Calculated properties

the learned potential PET-MAD, at its own relaxed structure and not DFT's run on orthorhombic ZnY2SrO5 (Cmc2_1, no. 36) finished: volume in a learned potential, at its own relaxed structure = 14.21 Å³ per atom, formation energy in a learned potential, at its own relaxed structures = -3.135 eV per atom, energy above rivals in a learned potential, at its own relaxed structures = 74 meV per atom
DFT (r2SCAN) run on Li4PbO4 (Cmcm) finished: electronic permittivity by r2SCAN = 3.68
DFT (r2SCAN) run on NbO-type molybdenum mononitride finished: bulk modulus = 334 GPa [lab value: MoN (P63mc): bulk modulus 345 GPa (powder, synchrotron X-ray diffraction in a diamond anvil cell)]
DFT (r2SCAN) run on tetragonal Co4ZrHfSi2 (P4/mmm, no. 123) finished: formation energy = -0.56 eV per atom
an optimally tuned hybrid (PBE-based) run on monoclinic In2Se2S (Cc, no. 9) finished: tuned share of exact exchange at short range = 28.9 %, spread of the Wannier function that it's tuned on = 2.15 Å²
DFT (r2SCAN) run on Fe3CoB3 (I41/amd) finished: density = 7.13 g/cm³, energy above competing phases = 30 meV/atom, cohesive energy = 5.56 eV/atom, states at Fermi level = 0.36 per eV per atom
r2SCAN+rVV10 run on Ag4NiTe4 (P-1) (remark: the magnetic order is undecided) finished: net magnetic moment = 0.03 μB per atom
DFT (r2SCAN) run on hexagonal TiSc2SrS6 (P6_3/mcm, no. 193), no spin finished: volume = 24.9 Å³ per atom
DFT (r2SCAN) run on CsFe2P4 (I4/mmm) finished: shear modulus = 48 GPa, Young's modulus = 116 GPa
r2SCAN+U run on orthorhombic Ni2La3SrO8 (Amm2, no. 38) finished: theoretical least direct gap = 0.64 eV
r2SCAN+rVV10 run on hexagonal ScAuTe3 (P6_3/mmc, no. 194) finished: net magnetic moment = 0.00 μB per atom
r2SCAN+U run on orthorhombic NiAl5O12H6 (Pmc2_1, no. 26) (remark: the magnetic order is undecided) finished: largest atomic moment = 0.98 μB, magnetisation = 0.07 T, lead of parallel spins over the best other order = 0.0 meV per magnetic atom
DFT (r2SCAN) run on hexagonal Nb4TiS8 (P6_3/mmc, no. 194) finished: formation energy = -1.43 eV per atom
DFT (r2SCAN) run on tetragonal InFeCa (I4/mmm, no. 139) finished: formation energy = -0.03 eV per atom
r2SCAN+rVV10 run on tetragonal Mn2Ba3As2Te2 (I4/mmm, no. 139), (105) surface finished: surface energy = 0.72 J/m²
DFT (r2SCAN) run on Li3MgMn4SiAs3 (P4mm) finished: volume = 17.2 Å³ per atom
r2SCAN+rVV10 run on InSi2Sb (P3) finished: density = 4.53 g/cm³, energy above competing phases = 81 meV/atom, cohesive energy = 3.79 eV/atom, states at Fermi level = 0.11 per eV per atom
DFT (r2SCAN) run on monoclinic Fe5N (C2/m, no. 12) finished: density = 7.45 g/cm³, energy above competing phases = 53 meV/atom, cohesive energy = 4.71 eV/atom, states at Fermi level = 0.40 per eV per atom
r2SCAN+rVV10 run on monoclinic NbAlInSe5 (Pc, no. 7) finished: theoretical least direct gap = 0.40 eV
r2SCAN+rVV10 run on monoclinic Pd2CuF6 (P2_1/c, no. 14), (10-2) surface finished: surface energy = 0.73 J/m²
DFT (PBEsol) run on orthorhombic cobalt monophosphide (Pnma, no. 62) finished: formation energy = -0.72 eV per atom [lab value: formation enthalpy -35 kcal/mol (298 K)]
DFT (r2SCAN) run on monoclinic Au6AgBa2 (C2, no. 5) finished: formation energy = -0.56 eV per atom
DFT (r2SCAN) run on CrHf4N3 (Pbcm) finished: formation energy = -1.36 eV per atom
r2SCAN+U run on monoclinic Cr3Al8O15 (P2/m, no. 10) finished: net magnetic moment = 0.00 μB per atom